First-principles data

With r2SCAN+rVV10, we obtain for FeC6N6H8O2 [C2/m] a largest local spin magnetic moment μ_spin of 3.588 Bohr magnetons.
With DFT (PBEsol), we obtain for a neutral H interstitial in LiSrCrF6 [P312] (27-atom cell) (remark: doubtful: two programs disagree under PBEsol) a largest local spin magnetic moment μ_spin of 3.586 Bohr magnetons.
Calculations on the AgV2O6(100) surface [P-1] (film 6.9 angstroms in thickness) with r2SCAN meta-GGA (remark: doubtful) yield a largest local spin magnetic moment μ_spin of 0.456 Bohr magnetons.
With DFT (PBEsol), we obtain for a neutral In-on-As antisite (site 1 of 3) in In5AlAs3Sb3 [Pm] (24-atom cell) a largest local spin magnetic moment μ_spin of 0.002 Bohr magnetons.
Experiment gives NiTa2O6 (P42/mnm) an ordered moment of 1.6 μB (for Ni, 1.5 K, neutron powder diffraction). With GAM, we obtain for NiTa2O6 [P42/mnm] a largest local spin magnetic moment μ_spin of 1.549 Bohr magnetons.
Calculations on neutral N at an interstitial site in Ga3Pt4MnCa2 [P-4m2] (cell size N_atoms = 30) with r2SCAN meta-GGA (remark: doubtful: the result may have an error that comes from the set-up or the analysis) yield a largest local spin magnetic moment μ_spin of 4.061 Bohr magnetons.
Calculations on the VAgSrTe3(100) surface [P21/m] (film 7.6 angstroms in thickness) with HSE06 hybrid DFT yield a largest local spin magnetic moment μ_spin of 2.244 Bohr magnetons.
Calculations on EuFCl [P4/nmm] with DFT (PBEsol) yield a largest local spin magnetic moment μ_spin of 6.787 Bohr magnetons.
Calculations on Te at the Br position in Y2O2BrI [P4mm] (1-in-4 replacement) with RS-DDH (remark: doubtful: differences from other cells or methods may come from unequal k-meshes, smearings or other settings) yield a largest local spin magnetic moment μ_spin of 0.661 Bohr magnetons.
Calculations on the Ni3TlO6(010) surface [C2/m] (film 12.7 angstroms in thickness) with HSE06 hybrid DFT yield a largest local spin magnetic moment μ_spin of 0.871 Bohr magnetons.
Calculations on MnSb2S4 [P-1] with PBEsol+SOC (remark: not the ground state) yield a largest local spin magnetic moment μ_spin of 4.237 Bohr magnetons and a highest atom-resolved orbital moment m_L in absolute value of 0.004 Bohr magnetons.
Experimentally, NiMoO4 (C2/m) has an ordered moment of 1.62 μB (for Ni, 1.5 K, neutron powder diffraction). Calculations on α-nickel molybdate with BLYP yield a largest local spin magnetic moment μ_spin of 1.536 Bohr magnetons.
With HSE06 hybrid DFT, we obtain for the NiY2F8(110) surface [C2/m] (film 11.0 angstroms in thickness) a largest local spin magnetic moment μ_spin of 1.791 Bohr magnetons.
Calculations on a neutral vacancy on the N sublattice (site 2 of 2) in molybdenum nitride trichloride (MoNCl3) [P-1] (cell size N_atoms = 40) with r2SCAN+rVV10 (remark: doubtful: the result may have an error that comes from the set-up or the analysis) yield a largest local spin magnetic moment μ_spin of 0.779 Bohr magnetons.
Calculations on TiIrCoSi [F-43m] with r2SCAN+rVV10 (remark: not the ground state) yield a largest local spin magnetic moment μ_spin of 1.650 Bohr magnetons.
Calculations on the (001) surface of Ba2VO4 [I4/mmm] (19.9 Å film) with PBEsol+U+SOC yield a largest local spin magnetic moment μ_spin of 0.992 Bohr magnetons and a highest atom-resolved orbital moment m_L in absolute value of 0.028 Bohr magnetons.
Calculations on the Cu2Au8Mn(001) surface [C2/m] (film 12.1 angstroms in thickness) with DFT (PBEsol) (remark: doubtful: the result may have an error that comes from the set-up or the analysis) yield a largest local spin magnetic moment μ_spin of 4.031 Bohr magnetons.
With HSE06 hybrid DFT, we obtain for Pb at the Zn position in zinc tin antimonide (ZnSnSb2) [I-42d] (1-in-10 replacement) a largest local spin magnetic moment μ_spin of 0.000 Bohr magnetons.
With LDA+U, we obtain for PuBr3 [Cmcm] a largest local spin magnetic moment μ_spin of 5.098 Bohr magnetons.
With r2SCAN meta-GGA, we obtain for Ba at the Rb position (6-fold site) in RhRb3H6 [Fm-3m] (1-in-12 replacement) a largest local spin magnetic moment μ_spin of 0.102 Bohr magnetons.
With HSE06 hybrid DFT, we obtain for PdRhFe2 [P4/mmm] a largest local spin magnetic moment μ_spin of 3.701 Bohr magnetons.
With MS1, we obtain for InMoF6 [R-3] a largest local spin magnetic moment μ_spin of 2.600 Bohr magnetons.
Calculations on MnPdO4 [P21/c] with DFT (PBEsol) (remark: doubtful: it relaxed to a cell whose proportions differ from the given one's by over 8%) yield a largest local spin magnetic moment μ_spin of 2.257 Bohr magnetons.
With DFT (PBEsol), we obtain for the MoHfO4(110) surface [I41/amd] (film 3.5 angstroms in thickness) a largest local spin magnetic moment μ_spin of 1.172 Bohr magnetons.